DFT results

strontium aluminosilicate [P3̄]; r²SCAN; calculated Eg 5.6 eV
Sr5CaAs4P2 [Amm2]; r²SCAN; electron effective mass m* 0.22 m₀
AlB3P2As2 [P3m1], +2% biaxial strain in the (0001) plane; r²SCAN; cell length a 3.473 Å; lattice parameter c 11.61 Å; ρ_calc 3.712 g/cc; mean distance to the closest neighbouring atom 2.068 Å; smallest first-neighbour distance of boron 1.985 Å; first-shell B bond distance (max.) 2.126 Å
SbSeCl [C2/m], +3% biaxial strain in the (100) plane, other dimensions held; r2SCAN+D3(BJ); calculated Eg 1.1 eV
magnesium telluride [C2/m]; HSE06+D3(BJ); calculated Eg 2.5 eV; vs experimental value: MgTe (phase not stated): band gap 3.49 eV
ScAl3GeO8 [Cm]; r²SCAN; volume per atom 11 Å3/atom
Ti₃Sn [Pm3̄m]; BEEF-vdW; near-Fermi-level density of states (DOS, window half-width ≈ 0.2 eV) 1.547 states/eV per atom; average Fermi velocity 1.941 10⁵ m/s
Ga3NPSb [P3m1]; LDA (remark: doubtful); near-Fermi-level density of states (DOS, window half-width ≈ 0.2 eV) 0.183 states/eV per atom
YAlN₂ [I4̄2d]; r²SCAN; ρ_calc 4.690 g/cc; mean distance to the closest neighbouring atom 2.007 Å; cell length a 5.372 Å; lattice parameter c 7.060 Å; average nearest-neighbor distance at the 4-coordinate Al site 1.905 Å
SbAsO₄ [I4₁md]; vdW-DF-C09 (remark: doubtful: it includes the strain energy of another functional's geometry); ΔHf -1.1 eV per atom
In₂Ga₂STe₃ [Pm]; PET-MAD-S 1.6+D3(BJ) (machine-learned potential); arithmetic mean of the Voigt and Reuss shear moduli 15.02 GPa; Young's modulus (Voigt–Reuss–Hill average) 37.34 GPa; highest Gamma-point phonon wavenumber of the calculated cell 271.7 cm⁻¹; Poisson's ratio from the Hill-averaged bulk and shear moduli 0.243
Ti₂Ru₃Al [P4/mmm], (001) in-plane biaxial strain of +2.4%; SevenNet-l3i5 (machine-learned potential); lowest q = 0 optical phonon frequency ν_opt (minus sign if imaginary) 96.96 cm⁻¹
Al₅As₄Sb [R3m]; TASK; calculated Eg (direct) 2.198 eV
CoNi₂ [I4/mmm], (001) in-plane biaxial strain of +1%; HSE; net magnetic moment μ 1.1 Bohr magnetons per atom
Nb₆Mo₂WPt₃ [Immm]; r²SCAN (remark: doubtful: the cells may differ in a second way, such as a distortion that only some of them made, so their differences needn't come from the stated change); near-Fermi-level density of states (DOS, window half-width ≈ 0.4 eV) 0.977 states/eV per atom; highest Gamma-point phonon wavenumber of the calculated cell 228.9 cm⁻¹
SrZn₂InGa [I4mm]; r²SCAN; volume per atom 22 Å3/atom
LiCuS [P6̄m2]; PET-OMat-S (machine-learned potential); bulk elastic modulus 57 GPa
SrZn2F6 [C2/m]; GGA-PBEsol; relative permittivity εr (electronic contribution, averaged over directions) 2.283; n_avg (long-wavelength limit, mean over directions) 1.511
Lu₄Ir₂AgAuC₂ [I4/mmm], +2.25% [100]/[001] shear strain; HISS; near-Fermi-level density of states (DOS, window half-width ≈ 0.2 eV) 0.201 states/eV per atom; E_strain 1.533 meV/atom; shear stress τ 1.204 GPa
Ti₂AgPtGa₂ [P6̄m2]; GGA-PBEsol; ab-plane ρ × λ 23.02 10⁻¹⁶ Ω m²; c-axis resistivity–mean free path product 4.442 10⁻¹⁶ Ω m²; Poisson's ratio from the Hill-averaged bulk and shear moduli 0.326; vL (polycrystal) 4.902 km/s; polycrystalline transverse sound velocity 2.490 km/s; θD from the mean sound velocity 334.2 K
HfPbO₄ [P4̄2₁m]; GGA-PBEsol; calculated Eg 0.9 eV
Li₂Ga [Cmcm], +2% [010] uniaxial strain; r²SCAN; volume per atom 15 Å3/atom; vs experimental value: unstrained Li2Ga (Cmcm): volume 15.83 Å³/atom (diffraction)
In₃PSb₂ [Imm2]; LDA (remark: without LO-TO splitting); highest phonon wavenumber at q = 0 (without LO–TO splitting) 311 cm⁻¹
RbLi₂SbBr₆ [R3̄], (0001) in-plane biaxial strain of +1.6%; GGA-PBEsol; lowest q = 0 optical phonon frequency ν_opt (minus sign if imaginary) 39.36 cm⁻¹